Ca4PBr5 in C2/m by PBEsol => bulk modulus B 22 GPa
LT-TiPtGe by vdW-DF3-opt2 => bulk modulus B 160 GPa
Nb3V3C4 in Amm2 by PBEsol => bulk modulus B 277 GPa
ZrTi3Fe4H4 in Fmm2 by PET-OMat-S (machine-learned potential) => bulk modulus B 155 GPa
rhombohedral BaTiO3 by rigid-ion Morse (force field) (remark: doubtful) => bulk modulus B 163 GPa; vs lab value: bulk modulus = 124 GPa (rhombohedral perovskite, 175 K, high-pressure neutron powder diffraction)
Li2Y2IBr7 in Cm by PET-MAD-S 1.6+D3(BJ) (machine-learned potential) => bulk modulus B 14 GPa
CsCuS in Cmcm by PET-OMat-S (machine-learned potential) => bulk modulus B 15 GPa
Cd2HgSTe2 in I-4m2 by LDA => bulk modulus B 55 GPa